Computed values

formula & space group & case & expt. & theory & remark & result \\
\hline
rhombohedral Zr$_{3}$CN & R$\bar{3}$, rhombohedral & - & - & DFT-r2SCAN & - & density of states within about 0.2 eV of the Fermi level 0.689 states/eV per atom \\
hexagonal TePBr & P$\bar{6}$m2, hexagonal & - & - & PBE+D3(BJ) & - & density of states within about 0.2 eV of the Fermi level 0.601 states/eV per atom \\
tetragonal V$_{2}$N & I4$_{1}$/amd, tetragonal & [110]–[001] shear strain: +2.25% & - & DFT-PBE & - & density of states within about 0.2 eV of the Fermi level 0.882 states/eV per atom \\
FeMn2CSn & P4/mmm & at 8 GPa & - & DFT-r2SCAN & - & density of states within about 0.2 eV of the Fermi level 0.725 states/eV per atom; spin polarisation near the Fermi level -55.74 %; largest spin moment on one atom 3.093 μB \\
NaBaInP2 & P-4m2 & - & - & DFT-PBEsol & doubtful & density of states within about 0.2 eV of the Fermi level 0.298 states/eV per atom \\
hexagonal La$_{2}$Hg & P6$_{3}$/mmc, hexagonal & - & - & DFT (LDA) & - & density of states within about 0.2 eV of the Fermi level 1.324 states/eV per atom \\
trigonal Cd$_{3}$SeTe$_{2}$ & P$\bar{3}$m1, trigonal & P = 1.5 GPa & - & WC & doubtful & density of states within about 0.2 eV of the Fermi level 0.338 states/eV per atom \\
monoclinic GeSi$_{3}$C$_{3}$Sn & Cm, monoclinic & +0.75% (001) biaxial strain & - & DFT-r2SCAN & - & density of states within about 0.2 eV of the Fermi level 0.048 states/eV per atom; energy relative to the unstrained cell 1.485 meV/atom; mean in-plane stress, positive in tension 2.333 GPa \\
orthorhombic RuCuAl$_{4}$ & Cmmm, orthorhombic & - & - & DFT-r2SCAN & - & density of states within about 0.2 eV of the Fermi level 0.290 states/eV per atom \\
CoPtBr$_{4}$ & - & isolated sheet & - & optB86b-vdW & - & density of states within about 0.2 eV of the Fermi level 1.187 states/eV per atom; spin polarisation near the Fermi level -37.87 %; largest spin moment on one atom 2.161 μB \\
tetragonal Ti$_{2}$CN & P4/mmm, tetragonal & in the Zr$_{2}$CN lattice & - & AM05 & - & density of states within about 0.2 eV of the Fermi level 0.424 states/eV per atom; mean Fermi velocity 4.811 10⁵ m/s \\
MnAu2 & I4/mmm & +1.5% biaxial strain in the (001) plane & unstrained MnAu2 (CaC2 type, I4/mmm): ordered moment 3 μB (for Mn) & DFT-PBE & - & density of states within about 0.2 eV of the Fermi level 0.313 states/eV per atom; mean Fermi velocity 8.276 10⁵ m/s; spin polarisation near the Fermi level -1.52 %; largest spin moment on one atom 4.291 μB \\
trigonal In$_{2}$Ga$_{2}$N$_{3}$As & P3m1, trigonal & P = 1 GPa & - & optB88-vdW & doubtful: the k-mesh, or the interpolation on it, may be too coarse & density of states within about 0.2 eV of the Fermi level 0.192 states/eV per atom \\
tetragonal Hf$_{2}$TiP$_{2}$O & I4/mmm, tetragonal & - & - & rev-vdW-DF2+U & - & density of states within about 0.2 eV of the Fermi level 0.642 states/eV per atom \\
TiNbCu4 & F-43m & - & - & DFT-PBEsol & doubtful & density of states within about 0.2 eV of the Fermi level 1.120 states/eV per atom; largest spin moment on one atom 0.914 μB \\
HfMoN2 & P-3m1 & - & - & DFT (LDA) & doubtful: the k-mesh, or the interpolation on it, may be too coarse & density of states within about 0.2 eV of the Fermi level 0.287 states/eV per atom; mean Fermi velocity 3.451 10⁵ m/s \\
orthorhombic HfSiCSn & Pmm2, orthorhombic & - & - & vdW-DF-cx & - & density of states within about 0.2 eV of the Fermi level 0.721 states/eV per atom; mean Fermi velocity 3.397 10⁵ m/s \\
trigonal W$_{2}$MoCrN$_{4}$ & P$\bar{3}$m1, trigonal & uniaxial strain ε = -1% along [0001] & - & r2SCAN+rVV10 & doubtful: the average over energy may be far from the value at the Fermi level itself, and can even change the other way & density of states within about 0.2 eV of the Fermi level 0.432 states/eV per atom \\
tetragonal TaTiRu$_{2}$ & P4/mmm, tetragonal & - & - & LAK & - & density of states within about 0.2 eV of the Fermi level 0.664 states/eV per atom; mean Fermi velocity 3.321 10⁵ m/s \\
orthorhombic ordered Zr$_{0.5}$Ti$_{0.5}$Si & Pmn2$_{1}$, orthorhombic & +0.5% (001) biaxial strain & - & DFT-PBEsol & - & density of states within about 0.2 eV of the Fermi level 0.289 states/eV per atom; energy relative to the unstrained cell 0.557 meV/atom; mean in-plane stress, positive in tension 1.618 GPa \\
orthorhombic PdAuBi$_{8}$ & C222, orthorhombic & -3% (100) biaxial strain & - & TPSS & - & density of states within about 0.2 eV of the Fermi level 0.582 states/eV per atom \\
FeI2 & P-3m1 & - & ordered moment 3.7 μB (for Fe) & PW91 & - & density of states within about 0.2 eV of the Fermi level 1.030 states/eV per atom; mean Fermi velocity 1.071 10⁵ m/s; spin polarisation near the Fermi level -99.94 %; largest spin moment on one atom 3.495 μB \\
KCu4As2 & R-3m & +3% biaxial strain in the (0001) plane & - & DFT-r2SCAN & - & density of states within about 0.2 eV of the Fermi level 0.322 states/eV per atom \\
hexagonal TaWS$_{4}$ & P$\bar{6}$m2, hexagonal & (0001)-plane biaxial strain: +3%, cell clamped out of plane & - & r2SCAN+rVV10 & - & density of states within about 0.2 eV of the Fermi level 0.392 states/eV per atom \\